DFT results

ZnCu (Fd-3m)
functional: optPBE-vdW
atomic volume: 13 Å³/atom
measured: ZnCu (Pm-3m): volume 12.77 Å³/atom (diffraction)

YMn2Al2C (P4/mmm), neutral Mn antisite on the Al site, 24-atom cell, from the pure elements
functional: LDA
remark: doubtful: it includes the strain energy of another functional's geometry
formation energy E_f: 1.9 eV

Sc3PdO (Cmcm)
functional: GGA-PBEsol
D(E) averaged from about 0.4 eV below to about 0.4 eV above E_F: 0.807 states/eV per atom

NiAs-type MoN (P63/mmc)
functional: HSE12
calculated energy gap: 0.0 eV
measured: MoN (hexagonal, ordered, P63mc): band gap 0 eV (a metal, no gap)

Ag3Al5 (P2/m), neutral Al vacancy defect (next to 5 Ag and 7 Al), 32-atom cell
functional: rev-vdW-DF2
D(E) averaged from about 0.4 eV below to about 0.4 eV above E_F: 0.336 states/eV per atom

ordered Hf0.5Zr0.25Ti0.25Se2 (P3m1), neutral Se vacancy defect (site 6 of 8), 36-atom cell, from the pure elements
functional: rVV10
formation energy E_f: 3.5 eV

Co3Cu (Pmmn)
functional: r²SCAN
mass per unit volume: 9.123 g cm⁻³
mean nearest-neighbour (NN) spacing: 2.479 Å
a-axis length: 4.073 Å
lattice constant b: 4.979 Å
c: 4.313 Å
average distance from Cu to its 12 nearest neighbors: 2.493 Å

Ba4GeBr4 (C2/m), neutral Ba vacancy defect (next to 5 Br and 1 Ge), 27-atom cell
functional: HSE
remark: doubtful: the moment doesn't fit the electron count, so bands are partly filled on this k-mesh
calculated maximum bandgap in the neighbourhood of the Fermi energy: 0.507 eV
calculated energy gap between occupied and unoccupied states: 0.000 eV
net spin magnetic moment per cell: 1 Bohr magnetons
maximum spin magnetic moment on a single atom: 0.528 Bohr magnetons

ordered Ga0.75Al0.25As0.5Sb0.5 (C2), neutral Al antisite on the Sb site, 48-atom cell, from the pure elements
functional: SG4
remark: doubtful
formation energy E_f: 1.8 eV

Nb3In (P4/mmm), neutral Nb vacancy defect (14-fold site), 32-atom cell
functional: SOGGA
D(E) averaged from about 0.4 eV below to about 0.4 eV above E_F: 0.742 states/eV per atom

Ti3NiGe2Si2 (Pm)
functional: r2SCAN-L
D(E) averaged from about 0.4 eV below to about 0.4 eV above E_F: 0.595 states/eV per atom

CoNi4Cu3 (P2/m), neutral N interstitial, 32-atom cell, from the pure elements
functional: SevenNet-l3i5 (machine-learned potential)
formation energy E_f: 0.3 eV

Ta4Mo3Ir (Pmmm), Hf substituting for Ta (next to 4 Ir and 4 Mo), 25% Hf
functional: r2SCAN+SOC
remark: doubtful: the average over energy may be far from the value at the Fermi level itself, and can even change the other way
D(E) averaged from about 0.4 eV below to about 0.4 eV above E_F: 0.586 states/eV per atom

La6YSe8 (I4/mmm), neutral La vacancy defect, 30-atom cell
functional: r²SCAN
D(E) averaged from about 0.4 eV below to about 0.4 eV above E_F: 0.427 states/eV per atom

SrBi2Al2O7 (R32), Sn substituting for Bi, 1 in 8
functional: optB88-vdW
calculated maximum bandgap in the neighbourhood of the Fermi energy: 2.062 eV
calculated energy gap between occupied and unoccupied states: 0.655 eV

LaYAg2O2 (Imma)
functional: r2SCAN-L
remark: doubtful: it includes the strain energy of another functional's geometry
enthalpy of mixing ΔH_mix from the P4/nmm end members LaAgO and YAgO: 6.166 meV/atom